Calculated properties

| compound | space group | case | experiment | method | remark | result |
|---|---|---|---|---|---|---|
| B1 HfC | - | - | shear modulus = 193 GPa (300 K), Young's modulus = 460 GPa, Poisson's ratio = 0.166 (NaCl type, 298 K, sample density 11.94 g/cm3, not fully dense), C11 = 500 GPa (B1 NaCl, 298 K), C12 = 114 GPa (B1 NaCl, 298 K) | vdW-DF3-opt2 | - | aggregate shear modulus 188 GPa; E_iso 451 GPa; ν (polycrystalline) 0.199; c11 539 GPa; c12 105 GPa; c13 105 GPa |
| tetragonal Heusler Rh2FeSn | - | - | - | revPBE | - | average volume per atom 15.5 A^3/atom |
| K2Si2O5 | Cc | - | volume = 15.15 Å³/atom (150 K, diffraction) | rev-vdW-DF2 | - | average volume per atom 15.3 A^3/atom |
| Heusler Co2MnSn | - | - | saturation moment per atom = 1.27 μB (saturation magnetisation) | LAK | - | magnetic moment per atom 1.49 μB/atom |
| orthorhombic YFeO3 | Pnma | on the r2SCAN+U structure | band gap = 2.6 eV (n-type electrode) | G0W0@HSE06 | - | calculated Eg (direct) 4.42 eV |
| CoP2 | P21/c | - | - | r²SCAN | - | atomization energy per atom 4.34 eV per atom |
| SrB4O7 | Pmn21 | - | a = 10.706, b = 4.431, c = 4.237 Å (diffraction, on the paper's own axes) | rVV10 | - | unit-cell edge length a 10.799 angstrom; lattice parameter b 4.469 angstrom; c lattice constant 4.283 angstrom |
| BaYb2CuO5 | Pnma | - | volume = 13.28 Å³/atom (diffraction) | revPBE | - | average volume per atom 14.2 A^3/atom |
| zircon-type YbPO4 | - | - | volume = 11.52 Å³/atom (diffraction) | MS2 | - | average volume per atom 11.6 A^3/atom |
| omeiite (OsAs2) | Pnnm | on the r2SCAN structure | - | G0W0@r²SCAN, plus r²SCAN's shift by spin-orbit coupling | - | calculated Eg (direct) 1.19 eV |
| AlB2-type TiB2 | P6/mmm | - | bulk modulus = 244 GPa | optB86b-vdW | - | bulk modulus K 257 GPa |
| Zn2In2S5 | R3m | r2SCAN+rVV10 optimized structure | band gap = 2.62 eV (IIIa, 300 K, direct, E perpendicular to c, reflection) | PBE0 | - | calculated energy band gap 1.48 eV |
| AlI3 | P21/c | - | formation enthalpy = -302.9 kJ/mol (polycrystal, 298.15 K, solution calorimetry) | revPBE+D3 | - | formation energy from the elements -0.58 eV per atom |
| Pd2In3 | P-3m1 | - | formation enthalpy = -276.1 kJ/mol, or -0.5724 eV/atom (powder, 320 K, tin solution calorimetry) | BLYP | - | formation energy from the elements -0.40 eV per atom |
| rutile MnF2 | - | - | - | HSE06+D3 | D3 may have made this false; the highest of several in any direction | zone-center LO phonon frequency 503 cm⁻¹ |
| dwornikite (NiSO4·H2O) | - | - | - | HSEsol | - | aggregate shear modulus 37.9 GPa; E_iso 96.6 GPa; ν (polycrystalline) 0.274; c11 180 GPa; c12 75.1 GPa; c13 41.9 GPa |
| GdSi | Pnma | - | a = 7.973, b = 3.858, c = 5.753 Å (diffraction, on the paper's own axes) | HSE | - | unit-cell edge length a 7.987 angstrom; lattice parameter b 3.869 angstrom; c lattice constant 5.767 angstrom |
| Na2CdGe2S6 | Cc | single point on the r2SCAN geometry | - | HLE17 | - | calculated energy band gap 2.82 eV |
| covellite CuS | P63/mmc | - | CuS (P63/mmc): highest zone-centre phonon = 475 cm⁻¹ (film, Raman spectroscopy) | PET-OMat, harmonic, on a structure that the potential relaxed and DFT didn't | without LO-TO splitting | highest Γ-point phonon frequency 428 cm⁻¹ |
| Pb7Bi4Se13 | C2/m | - | - | r²SCAN+rVV10 | - | formation energy from the elements -0.57 eV per atom |
| TaMn2 | P63/mmc | - | - | AM05 | - | Ta spin moment 0.00 μ_B; Mn spin moment 0.00 μ_B |
| WOCl4 | I4 | - | volume = 23.94 Å³/atom (diffraction) | vdW-DF-cx | - | average volume per atom 24.1 A^3/atom |
| CaZn2N2 | P-3m1 | - | - | HSE | - | average volume per atom 12.3 A^3/atom |
| chalcopyrite CdSiAs2 | I-42d | - | formation enthalpy = -74.5 kJ/mol, or -0.193 eV/atom | r²SCAN0 | - | formation energy from the elements -0.25 eV per atom |
| L12 UAl3 | - | - | formation enthalpy = -114.3 kJ/mol | revPBE+D3 | - | formation energy from the elements -0.06 eV per atom |
| cubic Co3O4 | - | - | - | B3LYP | - | highest zone-center phonon frequency with LO-TO splitting 715 cm⁻¹ |
| LaPt | Cmcm | - | - | RPBE | - | average volume per atom 26.3 A^3/atom |
| Ag5SbS4 | Cmc21 | - | - | r²SCAN | - | formation energy from the elements -0.18 eV per atom |
| FeB-type LaSi | - | - | volume = 25.16 Å³/atom (diffraction) | r²SCAN+D4 | - | average volume per atom 25.6 A^3/atom |
| chernovite-(Y) (YAsO4) | - | - | - | r²SCAN | - | calculated energy band gap 4.83 eV |
| theta-CuAl2 | I4/mcm | - | shear modulus = 41.4 GPa (4.2 K, ultrasonic pulse-echo), Young's modulus = 105 GPa (body-centred tetragonal), Poisson's ratio = 0.34 | vdW-DF-cx | - | aggregate shear modulus 42.2 GPa; E_iso 112 GPa; ν (polycrystalline) 0.322; c11 185 GPa; c12 67.0 GPa; c13 60.0 GPa |
| tetragonal KO2 | - | - | - | r²SCAN+D3 | - | magnetic moment per atom 0.33 μB/atom |